Computed values

Within GGA-PBEsol, the tin oxide SnO2 (space group C2/m, #12) is found to have a volume per atom of 14.1 Å^3/atom. Measurements on SnO2 (P42/mnm) find a volume of 11.91 Å³/atom (diffraction).

Sn3Ge2SiN8 (space group R3m) (at 1.5 GPa) was studied in GGA-PBEsol, where its volume per atom equals 11.2 Å^3/atom.

Zr2SSe3 (space group P-3m1) was studied in LDA, where its volume per atom equals 23.0 Å^3/atom.

La2Ta3NbIr4 intermetallic (space group C222, #21) was studied in OFR2, where its volume per atom equals 20.9 Å^3/atom.

Within LDA, BaSrPdAg intermetallic (space group F-43m, #216) is found to have a volume per atom of 26.6 Å^3/atom.

Rb5TlC2O6F2 (space group Pm) was studied in SevenNet-0 (machine-learned potential), where its volume per atom equals 20.1 Å^3/atom.

MgZn5Te6 (space group Pmm2) was studied in N12, where its volume per atom equals 29.0 Å^3/atom.

Within r²SCAN+D3(BJ), Sb4Se4BrCl3 (space group P3m1) (-2.4% uniaxial strain along [1-100]) is found to have a volume per atom of 28.5 Å^3/atom.

Cd1 Ga4 Sb4 Te1 (space group R3m, #160) was studied in r²SCAN+D3(BJ)-ATM, where its volume per atom equals 29.6 Å^3/atom.

Within MS-PBEl, CuAuSn intermetallic (space group I4/mmm, #139) is found to have a volume per atom of 17.8 Å^3/atom.

Within GGA-PBEsol, O6 Pb1 Ru1 Te1 (space group P312, #149) (at 10 GPa) is found to have a volume per atom of 12.7 Å^3/atom.

Within r²SCAN+SOC, CsIn3Br4 (space group Cmmm) is found to have a volume per atom of 39.5 Å^3/atom.

Within HSE, the strontium zinc indium silicide SrZnInSi2 (space group Imm2, #44) is found to have a volume per atom of 21.8 Å^3/atom.

Within r²SCAN, the barium magnesium aluminum arsenide Ba2MgAl2As4 (space group C2/m, #12) is found to have a volume per atom of 25.8 Å^3/atom.

Within r²SCAN, Mg2 S1 Te3 Zn2 (space group Pmm2, #25) (+1% uniaxial strain along [100]) is found to have a volume per atom of 28.5 Å^3/atom.

Within GGA-PBEsol, the gold aluminum sulfide AuAlS2 (space group P4_2/m, #84) is found to have a volume per atom of 25.1 Å^3/atom.